## tetragonal SrPt2Zn9 (space group I4_1/amd, tetragonal)
r2SCAN results
V/N: 16.3 Å3/atom

## tetragonal Hf4TaOs5 (space group P4/mmm, tetragonal)
r2SCAN results
V/N: 16.8 Å3/atom

## tetragonal Tb2TiAl9 (space group P4/mmm, tetragonal)
r2SCAN results
V/N: 17.9 Å3/atom

## FeNiP (space group P-62m)
r2SCAN results
V/N: 11.2 Å3/atom

## triclinic Li2C2N8·2H2O (space group P-1, triclinic)
r²SCAN+D4 results
V/N: 9.9 Å3/atom

## orthorhombic La2Co2Ag (space group Cmmm, orthorhombic)
r2SCAN results
V/N: 22.7 Å3/atom

## orthorhombic manganese niobate (MnNb2O6) (space group Pbcn, orthorhombic)
r2SCAN results
V/N: 11.7 Å3/atom
measured: volume 11.73 Å³/atom (diffraction)

## triclinic Sc11Nb3O24 (space group P1, triclinic)
r2SCAN results
V/N: 11.4 Å3/atom

## tetragonal Hf2AlSi2 (space group P4/mbm, tetragonal)
r2SCAN results
V/N: 16.6 Å3/atom

## orthorhombic Ag3ZnAl2 (space group Pmmn, orthorhombic)
r²SCAN+rVV10 results
V/N: 15.9 Å3/atom

## gadolinium zirconate pyrochlore
r2SCAN results
V/N: 13.4 Å3/atom

## Li6Mn9O20 (space group P-1)
r²SCAN+U results
V/N: 9.8 Å3/atom